r2SCAN run on H-phase Ti2CS, +2% equibiaxial strain in (0001) finished: calculated bandgap energy = 0.0 eV; vs experimental value: unstrained Ti2CS (MAX phase, P63/mmc): band gap = 0 eV (a metal, no gap)
PBEsol run on fluorite-type AuIn2, at 8 GPa finished: bulk resistivity at room temperature = 5 micro-ohm cm; vs experimental value: AuIn2 (Fm-3m) at ambient pressure: resistivity = 6.3 μΩ cm (273 K)
PBE run on IrO2 (P42/mnm), -2.4% biaxial strain in the (001) plane finished: density of states within about 0.2 eV of the Fermi energy = 0.454 states/eV per atom
PBE run on Ta2Co (I4/mcm, #140) finished: density of states within about 0.2 eV of the Fermi energy = 0.868 states/eV per atom
PBEsol run on MgZnO2 (R-3m), -1.5% biaxial strain in the (11-20) plane finished: calculated bandgap energy = 2.6 eV; vs experimental value: MgZnO2 (alloy, P63mc): band gap = 4.5 eV (film)
HSEsol run on InAl2P2N (P3m1) finished: calculated bandgap energy = 0.7 eV
PET-OMAD-S (machine-learned potential) run on Ta3HfC4 (I4/mmm, #139) finished: elastic constant C44 = 113.2 GPa, Poisson's ratio (Hill) = 0.267, longitudinal wave velocity of the polycrystalline aggregate = 5.936 km/s, polycrystalline transverse sound velocity = 3.346 km/s, ΘD (elastic) = 495.2 K
PBEsol run on K2CaMgF6 (Fm-3m, #225) (remark: doubtful: the cell and its end members may not have kept one structure) finished: energy of mixing ΔE_mix (reference states: KMgF3 and KCaF3, both in space group Pm-3m) = -4.822 meV per atom
PBEsol run on AlSb (F-43m) finished: crystallographic density Dx = 4.208 g cm⁻³, average nearest-neighbor distance = 2.671 angstrom, cell parameter a = 6.169 angstrom, mean bond length between the Sb site and its 4 nearest neighbours = 2.671 angstrom; vs experimental value: density = 4.26 g/cm³ (cubic, 298 K), a = 6.13 Å (single crystal, 300 K)
optB88-vdW run on AlBP2 (R3m, #160) (remark: without LO-TO splitting) finished: top zone-centre optical mode = 693 cm^-1
PBEsol run on TaTiC2 (P4/mmm, #123) (remark: without LO-TO splitting) finished: top zone-centre optical mode = 643 cm^-1
GFN1-xTB (tight binding) run on CSi7 (P3m1, #156) finished: density of states within about 0.2 eV of the Fermi energy = 0.044 states/eV per atom
PBEsol run on Ba2ZnN2 (I4/mmm) finished: softest optical mode frequency at q = 0 (negative if unstable) = 77.61 cm^-1, lattice thermal conductivity at 300 K, averaged over x, y and z = 2.553 W/(m·K), phonon thermal conductivity κph in the plane normal to c at 300 K = 2.257 W/(m·K), lattice thermal conductivity κL along c at 300 K = 3.144 W/(m·K), isotropic average of the lattice thermal conductivity tensor at 300 K in the absence of isotopic disorder = 2.568 W/(m·K)
PET-OMAD-S+D3(BJ) (machine-learned potential) run on H2CdO2 (P-3m1) finished: average volume per atom = 9 A^3/atom; vs experimental value: H2CdO2 (Cm): volume = 9.85 Å³/atom (diffraction)
PBEsol run on gallium(III) arsenide, -4.5% (001) biaxial strain, out-of-plane dimension fixed finished: energy relative to the unstrained structure = 52.84 meV per atom, direction-averaged in-plane stress σip (positive for tension) = -8.856 GPa
r2SCAN run on hcp cadmium metal, under uniaxial strain of +1.6% in the [0001] direction finished: bulk resistivity at room temperature = 19 micro-ohm cm; vs experimental value: unstrained Cd (P63/mmc): resistivity = 6.8 μΩ cm (polycrystal, 273 K, handbook value)
PBEsol run on beryllium telluride (F-43m, #216), under uniaxial strain of -1% in the [111] direction finished: average volume per atom = 22 A^3/atom
PBEsol run on rock-salt NbC (Fm-3m), +0.8% biaxial strain in the (111) plane finished: average volume per atom = 11 A^3/atom; vs experimental value: unstrained NbC (Fm-3m): volume = 11.16 Å³/atom (diffraction)
HSE06@PBE run on KYS2 (R-3m, #166), at 2 GPa finished: calculated bandgap energy = 3.3 eV; vs experimental value: KYS2 (R-3m): band gap = 4.01 eV (doped, band edge in photoluminescence excitation)
PBEsol run on iridium, at 12 GPa finished: bulk modulus B = 449 GPa; vs experimental value: Ir (fcc, Fm-3m) at ambient pressure: bulk modulus = 383 GPa (powder, 300 K, diamond-anvil cell x-ray diffraction)
WC run on hcp elemental silver finished: density of states within about 0.2 eV of the Fermi energy = 0.281 states/eV per atom
GW (G₀W₀@PBE) run on ScGaN2 (P3m1), on the lattice of ScInN2 finished: calculated direct band gap = 2.158 eV
PBE0 run on germanium(II) sulfide (R3m, #160) (remark: doubtful: the step to a band edge, which was taken from another method's bands, may not hold here) finished: calculated bandgap energy = 0.9 eV; vs experimental value: GeS (orthorhombic layered, Pnma): band gap = 1.69 eV (80 K, optical absorption)
PBE run on elemental sodium (Fm-3m, #225) finished: density of states within about 0.2 eV of the Fermi energy = 0.458 states/eV per atom, avg. Fermi velocity vF = 10.65 10⁵ m/s, unscreened plasma energy averaged over polarisation directions = 6.047 eV, orientationally averaged ρλ figure of merit = 13.94 10⁻¹⁶ Ω m², E − E_bcc = -3.97 meV per atom; vs experimental value: Na (bcc, Im-3m): plasma energy = 5.71 eV (optical)
r²SCAN+D3(BJ) run on KLiTe (P4/nmm) (remark: doubtful) finished: hole effective mass (harmonic mean over directions) = 0.693 m_0
MACE-MPA-0 (machine-learned potential) run on PtAgCu2 (I-4m2, #119) finished: elastic constant C44 = 54.38 GPa, Poisson's ratio (Hill) = 0.388
r2SCAN run on NaNCO (R3m, #160), +0.75% equibiaxial strain in (0001) finished: average volume per atom = 14 A^3/atom; vs experimental value: unstrained NaNCO (R3m): volume = 13.93 Å³/atom (diffraction)
HSE06 run on NaLiNb2O6 (R3, #146) finished: calculated bandgap energy = 5.5 eV
PBE0@PBE run on B2AsSb (R3m), -3% uniaxial strain along [0001] finished: calculated direct band gap = 2.626 eV
revTPSS run on D022 TaNi3 (I4/mmm, #139) finished: density of states within about 0.2 eV of the Fermi energy = 0.374 states/eV per atom, avg. Fermi velocity vF = 4.397 10⁵ m/s
PBEsol run on CuRh3 (Pm-3m) finished: polycrystalline transverse sound velocity = 3.022 km/s, ΘD (elastic) = 427.1 K
PET-OMat-S (machine-learned potential) run on Nb2IrCu (Pmm2, #25) finished: formation energy per atom = -0.2 eV atom⁻¹